DFT results

When Cu2CaGeS2Te2 (Fmm2) is calculated with r²SCAN, the conduction-band effective mass is 0.52 mₑ. When rhombohedral potassium azide (R$\bar{3}$m, #166) is calculated with GGA-PBEsol (remark: without LO-TO splitting), the maximum zone-center phonon frequency (no LO-TO splitting) is 2171 cm-1. When KN3 (I4/mcm) is measured, the highest zone-centre phonon is 2030 cm⁻¹ (powder, IR spectroscopy). We ran r2SCAN+rVV10 on ZnAu2Sn (Fm-3m) and found that its density of states within about 0.2 eV of the Fermi energy is 0.373 states/eV per atom and its mean Fermi speed is 11.82 10⁵ m/s. When trigonal ordered GaTe$_{0.125}$Se$_{0.875}$ (P3m1, #156) is calculated with GLLB-SC, the conduction-band effective mass is 0.15 mₑ. When hexagonal-diamond germanium (P6$_{3}$/mmc, #194) is calculated with optB88-vdW, the lowest optical phonon frequency at Γ (imaginary shown as negative) is 50.24 cm-1. When rhombohedral hafnium disulfide (R$\bar{3}$m, #166) (at 1.5 GPa) is calculated with vdW-DF2, the lowest optical phonon frequency at Γ (imaginary shown as negative) is 125.1 cm-1. We ran r²SCAN on BaMnGe (P4/nmm) (remark: doubtful: it relaxed to a cell whose proportions differ from the given one's by over 8%; without LO-TO splitting) and found that its maximum zone-center phonon frequency (no LO-TO splitting) is 206 cm-1. We ran r²SCAN on tetragonal Cs$_{2}$SeCl$_{4}$Br$_{2}$ (I4/mmm, #139) (+3% biaxial strain in the (001) plane) and found that its elastic strain energy is 3.128 meV per atom and its average in-plane stress (σ$_{xx}$ + σ$_{yy}$)/2 (tensile > 0) is 0.479 GPa. We ran SevenNet-0+D3(BJ) (machine-learned potential) on hexagonal lanthanum scandate (P6$_{3}$/mmc, #194) and found that its formation energy is -3.59 eV/atom. When hexagonal RbAlPH (P6$_{3}$mc, #186) (-3% biaxial strain in the (0001) plane) is calculated with PET-OMAD-S (machine-learned potential) (remark: without LO-TO splitting), the maximum zone-center phonon frequency (no LO-TO splitting) is 1661 cm-1. We ran MACE-MPA-0 (machine-learned potential) on trigonal Ti-V-W compound TiVW (P3m1, #156) and found that its polycrystalline shear modulus in the Voigt-Reuss-Hill approximation is 50.39 GPa, its VRH Young's modulus is 138.0 GPa, its C$_{11}$ is 230.8 GPa, its C$_{12}$ is 140.7 GPa, its C$_{13}$ is 146.4 GPa and its C$_{33}$ is 264.2 GPa. We ran HSE on tetragonal Pt-Cd compound Pt$_{5}$Cd (P4/mmm, #123) and found that its density of states within about 0.2 eV of the Fermi energy is 0.779 states/eV per atom. When CuZnIn (F-43m) (on the lattice of PtZnIn) is calculated with r²SCAN, the ρ(300 K) is 7.3 μΩ·cm. We ran DD-PBE0 on rhombohedral Ba$_{2}$AsPS$_{6}$ (R3, #146) and found that its calculated bandgap is 2.79 eV. We ran r²SCAN on orthorhombic Y$_{4}$AsTe$_{3}$ (Cmmm, #65) and found that its density of states within about 0.2 eV of the Fermi energy is 0.411 states/eV per atom, its polycrystalline shear modulus in the Voigt-Reuss-Hill approximation is 36.85 GPa, its VRH Young's modulus is 93.28 GPa, its VRH Poisson's ratio is 0.266, its longitudinal wave speed c$_{L}$ in a polycrystal is 4.399 km s⁻¹ and its transverse sound velocity v$_{t}$ of the polycrystalline aggregate is 2.485 km s⁻¹. We ran MACE-MPA-0 (machine-learned potential) on YAu5As (P4/mmm) and found that its formation energy is -0.31 eV/atom. When monoclinic RhInO$_{4}$ (rhodium indium oxide) (P2$_{1}$/c, #14) is calculated with r²SCAN, the formation energy is -1.10 eV/atom. We ran PET-OMAD-S (machine-learned potential) on monoclinic ordered Cd$_{0.4}$Hg$_{0.4}$Zn$_{0.2}$Se (Cm, #8) (+0.75% biaxial strain in the (001) plane) and found that its elastic strain energy is 0.560 meV per atom and its average in-plane stress (σ$_{xx}$ + σ$_{yy}$)/2 (tensile > 0) is 0.436 GPa. We ran HSEsol on Y3SbTe2 (Immm) and found that its calculated bandgap is 0.00 eV. We ran r²SCAN on orthorhombic ordered Mg$_{0.8}$Zn$_{0.2}$S$_{0.8}$Te$_{0.2}$ (Imm2, #44) and found that its mass density is 2.904 g/cm³, its average nearest-neighbor distance is 2.466 angstrom, its unit-cell edge length a is 4.086 angstrom, its lattice constant b is 4.086 angstrom, its cell parameter along the c axis is 28.67 angstrom and its mean distance d$_{avg}$ of the 4 nearest atoms from the Mg site is 2.529 angstrom. We ran r²SCAN on trigonal CdHg$_{5}$Te$_{6}$ (cadmium mercury telluride) (P3m1, #156) (-1.6% uniaxial strain along [0001]) (remark: without LO-TO splitting) and found that its maximum zone-center phonon frequency (no LO-TO splitting) is 149 cm-1. We ran r²SCAN on hexagonal tungsten monohydride (P6$_{3}$/mmc, #194) (-1.5% biaxial strain in the (0001) plane) and found that its lowest optical phonon frequency at Γ (imaginary shown as negative) is 146.7 cm-1. When tetragonal AgIn$_{5}$S$_{8}$ (silver indium sulfide) (P$\bar{4}$2m, #111) is calculated with HSE, the calculated minimum direct band gap is 1.889 eV. When monoclinic ordered Sn$_{0.25}$Ge$_{0.75}$Se$_{0.75}$Te$_{0.25}$ (Pm, #6) is calculated with r2SCAN+rVV10, the conduction-band effective mass is 0.51 mₑ. When orthorhombic dicobalt nitride (Pnnm, #58) (+3.6% shear strain between [010] and [100]) is calculated with r²SCAN (remark: without LO-TO splitting), the maximum zone-center phonon frequency (no LO-TO splitting) is 667 cm-1. When tetragonal BaAg$_{2}$GaS$_{4}$ (barium silver gallium sulfide) (I$\bar{4}$2m, #121) is calculated with HISS, the calculated bandgap is 0.00 eV. When trigonal LaYCN$_{2}$O$_{2}$ (P3m1, #156) is calculated with HSE06+BSE (remark: doubtful), the binding energy of the first direct exciton is 0.794 eV and the refractive index at 589 nm including excitonic effects is 2.084. When orthorhombic HgCd$_{2}$Sn$_{2}$Te$_{5}$ (mercury cadmium tin telluride) (Imm2, #44) is calculated with AM05 (remark: doubtful: it includes the strain energy of another functional's geometry), the formation energy is -0.22 eV/atom. When trigonal TaWMo$_{2}$S$_{8}$ (tantalum tungsten molybdenum sulfide) (P3m1, #156) (+1.5% biaxial strain in the (0001) plane, other dimensions held) is calculated with HISS, the density of states within about 0.4 eV of the Fermi energy is 0.150 states/eV per atom. When hexagonal LaPtP (lanthanum platinum phosphide) (P6$_{3}$/mmc, #194) is calculated with mBEEF, the formation energy is -1.50 eV/atom. When orthorhombic Ag$_{2}$PbSeTe$_{2}$ (Cmc2$_{1}$, #36) is calculated with GGA-PBEsol (remark: without LO-TO splitting), the maximum zone-center phonon frequency (no LO-TO splitting) is 161 cm-1. When triclinic AgMnInTe$_{3}$ (silver manganese indium telluride) (P1, #1) (+3% biaxial strain in the (100) plane, other dimensions held) is calculated with HSE, the calculated bandgap is 1.10 eV.